Computed values

With rVV10, we obtain for boron nitride (BN) (P-6m2, hexagonal) a lattice constant a of 2.516 Å, a density of 2.267 g/cm³, a mean distance to the nearest neighbour of 1.453 Å and a mean distance from B to its 3 nearest neighbours of 1.453 Å. Experiment gives it a = 2.504, c = 6.661 Å (α, hexagonal). Experiment gives BN (cubic (borazon), F-43m) a density of 3.45 g/cm³ (single crystal).

With MEAM (force field), we obtain for the (0001) surface of hcp metallic silver (12.0 Å thick) a surface energy of 0.82 J/m². In experiments on Ag (Fm-3m), the mean surface energy is 1.14 J/m².

With EAM (force field), we obtain for the (100) surface of TiMo (Cmmm, orthorhombic) (11.1 Å thick) a surface energy of 2.02 J/m².

With PBE, we obtain for a (001) surface slab of iron monoboride (FeB) (thickness ≈ 8 Å, Ni substituted for the outermost Fe) a magnetic moment of 0.68 μB per atom.

With PBE, we obtain for HCu2PO5 (Pnnm, orthorhombic) a lattice constant a of 8.138 Å, a lattice constant b of 8.557 Å and a lattice constant c of 5.995 Å. In the lab, it shows a = 8.055, b = 8.375, c = 5.882 Å (180 K, diffraction, on the paper's own axes).

With PBEsol, we obtain for the (100) surface of K5Sr2As3 (I4/mmm, tetragonal) (10.8 Å thick) an electron affinity of 2.37 eV.

Calculations on Li2Sn5 (P4/mbm, tetragonal) with PBEsol yield a lattice constant a of 10.16 Å, a lattice constant c of 3.112 Å, a density of 6.275 g/cm³, a mean distance to the nearest neighbour of 3.007 Å and a shortest distance between two atoms of 2.946 Å. As measured, it has a = 10.274, c = 3.125 Å (diffraction).

With PW91, we obtain for a neutral vacancy on the Ti sublattice in titanium(IV) oxide-II (calculated in a cell of 24 atoms) a net spin moment of the cell of 4 μB and a largest spin moment on one atom of 0.641 μB.